DFT results

Formula; Symmetry; System; Functional; Remark; Result; measured
Ca4SiI2Br2; P-42m; -; DFT (LDA); doubtful: the cell and its end members may not have kept one structure; energy of mixing from Ca4SiBr4 and Ca4SiI4 in the P-43m structure -1.108 meV/atom; -
zinc germanium nitride; P3m1; point defect N_i (q = 0), 36-atom cell, μi = μi(pure element); DFT-PBEsol; -; formation energy 3.2 eV; -
Cl5 I1 K2 Re1; I4mm; -; DFT-HSE06; doubtful: it includes the strain energy of another functional's geometry; energy of mixing from K2ReI6 and K2ReCl6 in the Fm-3m structure 17.03 meV/atom; -
ordered Zn0.5Cd0.5CO3; R-3; -; RPBE; -; volume 11 Å³ per atom; -
TiGe2O6; C2/c; -; vdW-DF-C09; -; volume 13 Å³ per atom; -
yttrium dodecaboride; Fm-3m; -; DFT-PBEsol; doubtful; density of states within about 0.4 eV of the Fermi level 0.075 states/eV per atom; -
Al2 Mo1; P4/mmm; point defect V_Mo (q = 0), +0.75% biaxial strain in the (001) plane, 48-atom supercell; DFT-PBE; -; density of states within about 0.4 eV of the Fermi level 0.506 states/eV per atom; -
CdZnS2; P3m1; neutral Cd vacancy (site 4 of 4), 48-atom cell, from the pure elements; PET-OMat-S (machine-learned potential); -; formation energy 3.3 eV; -
Cu2 S1 Se3 Sn1 Zn1; P1; -; rev-vdW-DF2; -; formation energy -0.4 eV per atom; -
sodium nitrite; Imm2; -; HSE06@PBE; -; calculated band gap 4.4 eV; optical gap 3.14 eV (293.15 K, optical absorption edge)
In2ClI; C2/m; -; PET-OMat-S (machine-learned potential); -; "shear modulus (Hill average) 4.98 GPa; Young's modulus (Hill average) 12.76 GPa; Poisson's ratio (Hill average) 0.281; longitudinal speed of sound in a polycrystal 1.896 km/s; transverse speed of sound in a polycrystal 1.047 km/s; elastic Debye temperature 105.4 K"; -
Sb2 Se1 Te2; R3m; sheet, number of layers: 2; PBEsol+D3(BJ); doubtful; ionization potential 4.5 eV; -
hexagonal sodium phosphide; P63/mmc; (0001) surface plane, 4.4 Å thick; HSE03; -; calculated band gap 0.8 eV; -
InGaSb2; P-4m2; neutral Ga vacancy (site 1 of 2), 24-atom cell, from the pure elements; RPBE; doubtful: it includes the strain energy of another functional's geometry; formation energy 2.0 eV; -
chalcopyrite copper gallium diselenide; I-42d; (110) surface plane, 9.9 Å thick; WC; -; electron affinity 4.1 eV; CuGaSe2 (I-42d): electron affinity 4 eV
NbSiC2; P63mc; -; DFT-PBEsol; -; density of states within about 0.4 eV of the Fermi level 0.383 states/eV per atom; -
ordered PtS0.5Se1.5; Pm; point defect Sb_Pt (next to 2 S and 4 Se), with 12.5% antimony; r2SCAN+rVV10; -; density of states within about 0.4 eV of the Fermi level 0.283 states/eV per atom; -
P4 Sr3; Fdd2; (010) surface plane, 8.6 Å thick; DFT-PBE; doubtful: it includes the strain energy of another functional's geometry; surface energy 0.5 J/m²; -
tetragonal silicon disulfide; I-42d; (110) surface plane, 5.7 Å thick; DFT-r2SCAN; -; surface energy 0.7 J/m²; -
Ba1 C1 P2; R-3m; (10-10) surface plane, 4.5 Å thick; DFT-PBEsol; -; ionization potential 4.3 eV; -
Al11 La3; C2/m; point defect Sn_Al (12-fold site), on 1 of 22 sublattice sites; DFT (LDA); doubtful: it includes the strain energy of another functional's geometry; substitution energy 0.1 eV; -
As1 Ca1 Sb1 Zn2; P3m1; point defect V_Zn (q = 0) (4-fold site), simulation box of 30 atoms; DFT-PBEsol; -; density of states within about 0.4 eV of the Fermi level 0.171 states/eV per atom; -
Nb1 O5 V1; Cc; point defect v_Nb (q = 0), simulation box of 28 atoms; DFT-PBE; doubtful: the moment doesn't fit the electron count, so bands are partly filled on this k-mesh; "net spin moment of the cell 3.574 μB; largest spin moment on one atom 0.678 μB"; -
ordered HfGe0.5Si0.5O4; I-4; point defect Nb_Hf (site 2 of 2), on 1 of 4 sublattice sites; DFT (LDA); -; "net spin moment of the cell 1 μB; largest spin moment on one atom 0.711 μB"; -